Computed values

- Y4Sb2S3 (space group P-6m2): PBE volume 27.5 Å³/atom
- KY2AgO4 (space group C2/m): PBEsol volume 14.8 Å³/atom
- ordered TiCoSb0.75As0.25 (space group P-43m): PBEsol volume 15.9 Å³/atom
- Co4AlSiO8 (space group F-43m): PBEsol volume 9.5 Å³/atom
- titanium ditelluride (space group R3m): rev-vdW-DF2 volume 27.0 Å³/atom [measured: TiTe2 (P-3m1): volume 26.76 Å³/atom (diffraction)]
- Zr2VRe3 (space group P63/mmc): SevenNet-l3i5 (machine-learned potential) volume 17.4 Å³/atom
- hcp silver: PBE volume 17.9 Å³/atom [measured: volume 17.81 Å³/atom (diffraction)]
- ordered Ca3Si0.5Ge0.5O (space group Imm2): SevenNet-0 (machine-learned potential) volume 21.3 Å³/atom
- ordered Cd0.5Zn0.5S0.5Se0.5 (space group Pmm2): PET-OMat-S (machine-learned potential) volume 24.8 Å³/atom
- ordered Zn0.5Cd0.5Te (space group Fdd2): PET-OMat-S (machine-learned potential) volume 32.8 Å³/atom
- ordered Hf0.5Zr0.5Ta2Nb3N6 (space group Cm): PBEsol volume 10.6 Å³/atom
- ordered Mg0.25Cd0.25Zn0.5Se (space group P3m1): PBEsol volume 24.8 Å³/atom
- L10 NiFe (space group P4/mmm): SevenNet-l3i5 (machine-learned potential) volume 11.3 Å³/atom [measured: volume 11.49 Å³/atom (diffraction)]
- TeSe (space group P2): PET-OMAD-S+D3(BJ) (machine-learned potential) (remark: doubtful: it relaxed to a cell whose proportions differ from the given one's by over 8%) volume 26.1 Å³/atom
- ordered In0.5Al0.5P (space group Cm): GFN1-xTB (tight binding) volume 23.7 Å³/atom
- Zn5HgS4Se2 (space group Cm): PET-OMAD-S (machine-learned potential) volume 21.1 Å³/atom